Simulation summary

compound; space group; case; theory; remark; E_vac − E_VBM [eV]; lab value
alpha-GeS; -; freestanding sheet, layer count 3; HSE06; -; 5.43; GeS (orthorhombic layered, Pnma): ionisation energy 5.74 eV (XPS)
AgKSiO3(001) surface; C2/c; 5.0 Å thick; GGA-PBEsol; -; 4.41; -
InSc2YN4(100) surface; I-4m2; 6.9 Å thick; GGA-PBE; -; 3.44; -
Ge2Bi2Se5; P-3m1; freestanding sheet, layer count 2; r²SCAN+rVV10; -; 5.48; -
Al2InSb3(11-20) surface; P3m1; 9.0 Å thick; GGA-PBE; -; 4.78; -
ordered In0.5Ga0.5Se; R3m; freestanding sheet, layer count 1; PBEsol+D3; doubtful; 5.60; -
ordered InAs0.4Sb0.6(11-20) surface; R3m; 6.7 Å thick; GGA-PBEsol; -; 4.73; -
rosiaite-type PbSb2O6(11-20) surface; -; 10.8 Å thick; GGA-PBEsol; -; 7.26; -
MgHgTe2; R3m; (11-20) surface, 4.6 Å film; revTPSS; -; 5.53; -
Al3BAs4(11-20) surface; R3m; 5.8 Å thick; GGA-PBE; -; 4.50; -
InI(010) surface; Cmcm; 6.2 Å thick; PBE0@PBE; -; 5.31; -
monoclinic GaTe; -; freestanding sheet, layer count 1; PBE0@PBE; -; 5.61; GaTe (C2/m): ionisation energy 4.95 eV